Calculated properties

According to r2SCAN+rVV10, orthorhombic La₄Bi₃As (space group Cmmm, orthorhombic) has a band center ε_6p − E_F of occupied Bi states of -1.62 eV, a 4s orbital population per As atom (occupied states) of 1.6, a band center ε_4s − E_F of occupied As states of -9.88 eV, a 4p orbital population per As atom (occupied states) of 3.9 and a band center ε_4p − E_F of occupied As states of -1.93 eV.
According to r2SCAN meta-GGA, Ca12Zn6Ga (space group Im-3) has an interband contribution to ε_2 at 0.5 eV of 105, an interband contribution to ε_2 at 0.75 eV of 43, an interband contribution to ε_2 at 1 eV of 31, an interband contribution to ε_2 at 1.25 eV of 27, an interband contribution to ε_2 at 1.5 eV of 21 and an interband contribution to ε_2 at 2 eV of 9.1.
According to HSE06 hybrid DFT, trigonal Rb₂NaIrCl₆ (space group P3̄m1, trigonal) has a theoretical smallest valence-to-conduction band separation at the same k-point of 3.58 eV, a theoretical band gap with SOC of 3.39 eV and a theoretical minimum direct band gap with spin-orbit coupling of 3.39 eV.
At the HSE06 hybrid DFT level, monoclinic Na₃Bi₂InS₆ (space group C2/m, monoclinic) shows a theoretical smallest valence-to-conduction band separation at the same k-point of 2.67 eV, a theoretical band gap with SOC of 1.88 eV and a theoretical minimum direct band gap with spin-orbit coupling of 2.13 eV.
According to r2SCAN meta-GGA, triclinic MnPd₄Au₂ (space group P1, triclinic) has a DOS at the Fermi level (SOC included) of 0.42 per eV per atom.
At the r2SCAN+rVV10 level, triclinic barium hexafluoroantimonate (space group P1̄, triclinic) shows a mean Bader effective charge Q_B of Ba of 1.79 e, a mean Bader effective charge Q_B of Sb of 3.39 e and a mean Bader effective charge Q_B of F of -0.72 e.
According to r2SCAN+rVV10, orthorhombic Na₃GaAs₂ (space group Ibam, orthorhombic) has an energy above the hull (EAH) of 3 meV/atom, an energy of cohesion of 2.64 eV/atom and a D_calc of 3.37 g/cm³.
In experiments on CoNi (alloy, Fm-3m), the ordered moment is 0.65 μB (for Ni, neutron diffuse scattering). In experiments on CoNi (Fm-3m), the ordered moment is 1.8 μB (for Co, neutron diffraction). According to r2SCAN meta-GGA, CoNi (space group Pmmn) has a Co atomic magnetic moment μ(Co) of 1.97 μ_B and a Ni atomic magnetic moment μ(Ni) of 0.81 μ_B.
At the r2SCAN meta-GGA level, hexagonal Ta₄SnGeC₂ (space group P6̄m2, hexagonal) shows a bulk modulus of 200 GPa.
At the r2SCAN meta-GGA level, orthorhombic Sc₃Zr₂Zn₃ (space group Immm, orthorhombic) shows an interband contribution to ε_2 at 3 eV of 14 and an interband contribution to ε_2 at 5 eV of 7.0.
According to r2SCAN meta-GGA, tetragonal LaPd₁₂ (space group I4/mmm, tetragonal) has a nearest-neighbour Pd–Pd distance of 2.62 Å and a NN La–Pd separation of 3.19 Å.
At the r2SCAN+U level, Sr4NiRh3O12 (space group Im-3m) shows a Re(ε) at 633 nm of 1.8 and an imaginary part of the relative permittivity at 633 nm of 9.1.
At the r2SCAN+rVV10 level, orthorhombic C₆H₄KN₃O₃S (space group P2₁2₁2₁, orthorhombic) shows a pressure derivative of the band gap of -11.4 meV/GPa, a theoretical derivative of the band gap with respect to ln V of 0.24 eV, a theoretical hydrostatic deformation potential of the lowest direct gap (dE/d ln V) of 0.13 eV and an incompressibility K of 20.8 GPa.
According to r2SCAN meta-GGA, tetragonal Li₂AgZrF₈ (space group I4̄, tetragonal) has an n-type DOS effective mass of 19 m₀, a conduction band effective density of states N_c at 300 K of 2e+21 cm^-3, an effective mass of a hole (m*_h) of 17 m₀, a hole DOS effective mass of 17 m₀, a valence-band effective DOS at 300 K of 1.8e+21 cm^-3 and an energy separation to the next valence band of the same spin of 0.00 eV.
At the r2SCAN meta-GGA level, tetragonal Mg₄VPt₅ (space group P4/mmm, tetragonal) shows a net magnetic moment μ of 0.00 Bohr magnetons per atom.
According to r2SCAN+rVV10 shifted to the HSE06 gap, rhombohedral KNa₂InCl₆ (space group R3, rhombohedral) has a refractive index n (λ → ∞) of 1.65, an optical permittivity ε_opt of 2.73, a RI at 589 nm of 1.68, a long-wavelength Δn of 0.000, a birefringence Δn at 589 nm of 0.000 and an Abbe's number of 40.
At the r2SCAN meta-GGA level, orthorhombic Sc₆IrZn₅ (space group Cmmm, orthorhombic) shows a theoretical band gap of 0.00 eV.
According to r2SCAN meta-GGA, monoclinic BaMg₃Zn (space group P2₁/m, monoclinic) has a NN Mg–Zn separation of 2.70 Å and a NN Ba–Zn separation of 3.27 Å.
At the r2SCAN+U level, cubic BiCuF₆ (space group Fm3̄m, cubic) shows a net magnetic moment μ of 0.00 Bohr magnetons per atom.
According to r2SCAN meta-GGA, orthorhombic Mn₂Pd₃Ga (space group Cmmm, orthorhombic) has a mean atomic volume of 14.7 Å^3/atom.
According to r2SCAN+rVV10, La7PCl12 (space group R-3) has a mean atomic volume of 31.3 Å^3/atom.
According to r2SCAN+U shifted to the HSE06 gap, cubic Ra₂NbMoO₆ (space group Fm3̄m, cubic) has an absorption coefficient at 589 nm from direct transitions of 0.041 per μm and an ideal solar cell efficiency η (thickness L = 0.5 μm, direct absorption) of 6.0 %.
At the r2SCAN meta-GGA level, Sr8Rh3RuO16 (space group I-4) shows a DOS at E_F of 0.25 per eV per atom.
At the r2SCAN meta-GGA level, tetragonal La₂IrPt₃Sb₄ (space group P4̄m2, tetragonal) shows a colour parameter L* of 75, a CIE 1976 a* coordinate of -2, a CIE b* of 3 and a C*_ab of 3.